{"compound": "rhombohedral Be₂CdZn₂Te₅", "space_group": "R3m", "method": "optB88-vdW", "volume per atom [Å³ per atom]": 27.8}
{"compound": "Ba3MgO4", "space_group": "R-3c", "method": "rigid-ion Morse (force field)", "Hill-averaged shear modulus G_H [GPa]": 30.03, "Hill-averaged Young's modulus [GPa]": 76.98, "elastic stiffness c11 [GPa]": 110.5, "elastic stiffness c12 [GPa]": 41.13, "elastic stiffness c13 [GPa]": 32.62, "elastic stiffness c33 [GPa]": 97.78}
{"compound": "KBe2BO3F2", "space_group": "R32", "system": "-2.25% biaxial strain in the (10-10) plane, other dimensions held", "measured": "unstrained KBe2BO3F2 (R32): optical gap 9.7 eV (7 K, lowest)", "method": "rMS-RPBEl", "calculated energy gap [eV]": 6.82}
{"compound": "hexagonal Zr₄AsC₂S", "space_group": "P6̄m2", "method": "HSEsol", "density of states within about 0.2 eV of the Fermi energy [states/eV per atom]": 0.325}
{"compound": "hexagonal Au₂B", "space_group": "P6₃/mmc", "method": "r2SCAN+SOC", "volume per atom [Å³ per atom]": 14.4}
{"compound": "rhombohedral YScSb₂", "space_group": "R3̄m", "method": "DFT (r2SCAN)", "a [Å]": 4.281, "c lattice constant [Å]": 20.94, "mass density [g/cm3]": 5.656, "mean nearest-neighbour distance [Å]": 2.997}
{"compound": "monoclinic ZnSnSSe", "space_group": "Cm", "method": "DFT (r2SCAN)", "remark": "without LO-TO splitting", "highest-frequency Γ mode without LO–TO splitting [cm⁻¹]": 350}
{"compound": "orthorhombic ZnGeN2", "space_group": "Pna21", "measured": "band gap 3.2 eV (powder, diffuse reflectance at room temperature)", "method": "PBEsol+D3", "calculated energy gap [eV]": 1.89}